When tetragonal intermetallic PdAuZn (I4mm) is calculated with AM05, the calculated energy gap is 0.00 eV. We ran PET-MAD-S 1.6 (machine-learned potential) on Al4P3Sb (R3m) and found that its volume per atom is 22.5 A^3/atom. We ran LDA on rhombohedral Ba₂YSbO₆ (R-3) (remark: doubtful) and found that its direction-averaged hole mass mh (harmonic mean) is 2.612 m_e. When Bi2S3 (R-3c) (+1.6% uniaxial strain along [0001], other dimensions held) is calculated with SevenNet-0 (machine-learned potential), the E(ε) − E(0) is 1.172 meV/atom and the tension-positive uniaxial stress is 0.833 GPa. We ran r²SCAN+rVV10 on tetragonal intermetallic LaAgMgGa₄ (P4/mmm) and found that its calculated energy gap is 0.00 eV. When cubic intermetallic LiScAuAl (F-43m) is calculated with r2SCAN, the E_f is -0.72 eV atom⁻¹. We ran LDA on hexagonal Ca₂NI (P6₃/mmc) (0.5 GPa) and found that its calculated energy gap is 2.23 eV. We ran vdW-DF2 on cubic intermetallic Mg₂HgSn (Fm-3m) (remark: without LO-TO splitting) and found that its ω_max(Γ) is 119 cm-1. We ran r2SCAN on cubic barium aluminum niobium oxide Ba₂AlNbO₆ (Fm-3m) (remark: without LO-TO splitting) and found that its ω_max(Γ) is 761 cm-1. We ran PBEsol on monoclinic chromium copper telluride CrCuTe₄ (P2/m) (-1.5% isotropic strain within the (100) plane) and found that its density of states within about 0.2 eV of the Fermi energy is 0.445 states/eV per atom, its spin polarisation of the electronic states near the Fermi level is -20.09 %, its maximum site-projected spin moment is 2.607 Bohr magnetons, its E(ε) − E(0) is 3.018 meV/atom and its average in-plane stress (σxx + σyy)/2 (tensile > 0) is -1.233 GPa. When rhombohedral Sc₂SiGeSe₆ (R3) (-4.5% isotropic strain within the (0001) plane) is calculated with rVV10, the E(ε) − E(0) is 38.18 meV/atom and the average in-plane stress (σxx + σyy)/2 (tensile > 0) is -5.736 GPa. We ran r2SCAN on TiNbVW (F-43m) (at 6 GPa) and found that its lowest optical-branch frequency at the BZ center (negative for an imaginary mode) is 173.6 cm-1. We ran PBEsol on orthorhombic ordered InP₀.₇₅Sb₀.₂₅ (Pmm2) and found that its G_VRH is 28.01 GPa, its VRH-averaged elastic modulus E is 72.45 GPa, its Poisson's ratio (Hill) is 0.293, its Vickers hardness (empirical model) is 4.229 GPa, its polycrystalline longitudinal sound velocity is 4.338 km s⁻¹ and its shear sound speed (polycrystalline) is 2.346 km s⁻¹. When ZnPbPAs (R3m) is calculated with LDA, the density of states within about 0.2 eV of the Fermi energy is 0.079 states/eV per atom. When monoclinic Hf₂Zr₂Se₅Te₃ (Pm) is calculated with r²SCAN+D3(BJ)-ATM, the density of states within about 0.4 eV of the Fermi energy is 0.144 states/eV per atom. We ran HSE06 on tetragonal scandium manganese gold carbide Sc₂MnAuC (P4/mmm) (remark: not the ground state) and found that its density of states within about 0.2 eV of the Fermi energy is 0.309 states/eV per atom, its spin polarisation of the electronic states near the Fermi level is 20.50 %, its G_VRH is 76.32 GPa, its VRH-averaged elastic modulus E is 187.3 GPa, its C11 is 243.5 GPa and its C12 is 43.24 GPa. When Ti3Se (Cmcm) (on the lattice of Ti3S) is calculated with r2SCAN, the average nearest-neighbor distance is 2.523 Å and the mean distance d_avg of the 9 nearest atoms from the Se site is 2.553 Å. When Te (P3121) is measured, the volume is 33.99 Å³/atom (diffraction). When Te (Fmmm) is calculated with r²SCAN+D3(BJ), the volume per atom is 31.1 A^3/atom. When half-Heusler NbIrGe (uniaxial strain ε = -3% along [111]) is calculated with PBEsol+DMFT, the largest screened d-shell local moment in the paramagnetic phase is 0.000 Bohr magnetons and the largest instantaneous d-electron local moment is 1.680 Bohr magnetons. We ran PBEsol on GdMoN3 (Cmcm) (remark: without LO-TO splitting) and found that its ω_max(Γ) is 913 cm-1. When triclinic CsTlCu₂Br₃Cl (P1) is calculated with r²SCAN+SOC, the volume per atom is 34.0 A^3/atom. We ran r2SCAN on orthorhombic strontium palladium oxide SrPdO₃ (Cmcm) and found that its volume per atom is 12.3 A^3/atom. When cubic intermetallic NiAu₂Zn (Fm-3m) is calculated with HISS, the density of states within about 0.2 eV of the Fermi energy is 0.308 states/eV per atom, the average vF is 11.48 10⁵ m/s, the G_VRH is 26.21 GPa, the VRH-averaged elastic modulus E is 74.43 GPa, the C11 is 156.2 GPa and the C12 is 154.5 GPa. When tetragonal intermetallic ZrVW₂ (P4/mmm) is calculated with PBEsol, the directionally averaged resistivity–mean free path product is 5.658 10⁻¹⁶ Ω m², the basal-plane ρλ is 4.872 10⁻¹⁶ Ω m², the ρ0λ along c is 8.349 10⁻¹⁶ Ω m², the Poisson's ratio (Hill) is 0.416, the polycrystalline longitudinal sound velocity is 4.377 km s⁻¹ and the shear sound speed (polycrystalline) is 1.660 km s⁻¹.